1. AgInSn (Cm), (010) surface, 8.5 Å film: PBE mean nearest-neighbour (NN) spacing 2.891 Å, height difference between the highest and lowest nuclei in the film 6.429 Å, minimum atomic pair distance r_min 2.794 Å
2. SiO2, (0001) film, about 7 Å thick, with Se for the outermost O: HSE06@PBE VBM depth below vacuum 7.16 eV
3. NiO (P42/mmc), (101) surface, 9.7 Å film: PBEsol+U E_vac − E_CBM 4.87 eV [measured: NiO (Fm-3m): electron affinity = 1.8 eV]
4. RbKBr2 (P4/mmm): PBE stiffness matrix element C44 3.05 GPa, Poisson's ratio (Voigt–Reuss–Hill average) 0.306, isotropic aggregate VP 2.635 km s⁻¹, transverse acoustic velocity vT in polycrystalline form 1.392 km s⁻¹, Debye temperature from elastic wave velocities 141.7 K
5. HfNbC2 (P-6m2): PET-MAD-S 1.6 (machine-learned potential) ΔHf -0.79 eV per atom
6. InGaZnO4 (Cm): LDA length of lattice vector a 5.690 Å, unit-cell parameter b 3.286 Å, cell parameter along the c axis 8.723 Å, density 6.550 g/cm³, mean nearest-neighbour (NN) spacing 1.965 Å, mean interatomic distance between indium and its 6 nearest neighbouring atoms 2.173 Å [measured: InGaZnO4 (R-3m): density = 6.1 g/cm³ (single crystal, epitaxial film, X-ray reflectivity)]
7. α-CsCl: B3LYP calculated energy gap 6.95 eV [measured: band gap = 8.3 eV]
8. Ti₂Ni (Fm-3m): PET-OMat-S (machine-learned potential) mean atomic volume 16.6 Å3/atom [measured: Ti2Ni (Fd-3m): volume = 15.11 Å³/atom (diffraction)]